DFT results

r2SCAN+rVV10 gives monoclinic Sn3S2O24Se4 [P21/c] a bulk modulus of 59 GPa.
r²SCAN predicts that rhombohedral Gd2NH [R-3m] has a density of 8.84 g/cm³, an energy above competing phases of 68 meV/atom, a cohesive energy of 4.89 eV/atom and a states at Fermi level of 0.52 per eV per atom.
r²SCAN gives orthorhombic AuNb6Te [Cmcm] a volume of 20 Å³/atom.
HSE06+D3 predicts that InCl [Cmcm] has a volume of 28 Å³/atom. Experimentally, InCl (P213) has a volume of 29.56 Å³/atom (diffraction).
r²SCAN predicts that orthorhombic AlCuY2 [Amm2] has a density of 4.77 g/cm³, an energy above competing phases of 58 meV/atom, a cohesive energy of 4.25 eV/atom and a states at Fermi level of 0.87 per eV per atom.
r²SCAN predicts that triclinic TiCs3S3(10-1) surface [P-1] has a surface energy of 0.2 J/m2.
r²SCAN gives Ti3GeSi5 [C2] an energy of formation of -0.5 eV/atom.
HSE06+D3 gives SrCu2SiS4 [I-42m] a calculated band gap of 2.3 eV. Experiment gives SrCu2SiS4 (P3121) a band gap of 3.04 eV (powder, 295 K, diffuse reflectance).
r²SCAN gives orthorhombic ReW2Si6 [C222] a volume of 13 Å³/atom.
r²SCAN predicts that the (100) surface of Pd6PtAu2Hg9 [Cmmm] has a work function of 4.6 eV.
the study of a defect (r2SCAN, against HSE06's band edges) predicts that K vacancy in KSnBr3 [Pnma] has a defect's formation energy in mid-gap, under the growth that favours it of -0.43 eV.
r²SCAN predicts that hexagonal SnTi4Sb3 [P63/mmc] has a bulk modulus of 95 GPa.
a calculation of Ce³⁺'s light (r2SCAN+U ΔSCF and a learned potential's force constants) predicts that tetragonal lanthanum oxybromide [P4/nmm] has a width of each of Ce³⁺'s two emission bands at 300 K of 284 meV.
r²SCAN predicts that tetragonal SnAl2ZnP4 [I-42m] has a net moment of 0.0 μB/atom.
r²SCAN gives the Va_O^0 defect in rhombohedral BaMg2As2O8 [R-3] a change of the net moment by a vacancy of 0.00 μB.
r²SCAN gives triclinic Ti10O19(010) surface [P-1] a work function of 4.0 eV.
vdW-DF-cx predicts that rhombohedral Sr3Ba6Na4Rb2Te12 [R3] has a calculated band gap of 2.3 eV.
r²SCAN predicts that rhombohedral Ga10Pt2Ni3(0001) surface [R-3m] (spin polarisation off) has a work function of 4.4 eV.
HSE06 gives trigonal Al2AuPtPdHf3Sb [P3m1] a calculated least direct gap of 0.65 eV and a calculated band gap with spin-orbit coupling of 0.55 eV.
r²SCAN predicts that cubic Mg23Y6 [Fm-3m] has a volume of 25 Å³/atom.
r²SCAN predicts that orthorhombic Ba7Ge2S6(101) surface [Imm2] has a surface energy of 0.4 J/m2.
a hydrogen-like model (on r2SCAN's band mass) predicts that the Al_Ca defect in tetragonal CdCaSrF6 [P4/nmm] (remark: a hydrogen-like estimate) has a Al's donor level below the conduction-band bottom, by HSE06 of 0.17 eV and a defect's deepest level by HSE06, from the nearer band edge of 0.17 eV.
HSE06 predicts that tetragonal CuNa2SbSe4 [I-4] has a volume of 28 Å³/atom.
r2SCAN+rVV10 gives cubic Al2RhNi(111) surface [Fm-3m] (spin polarisation off) a work function of 4.5 eV.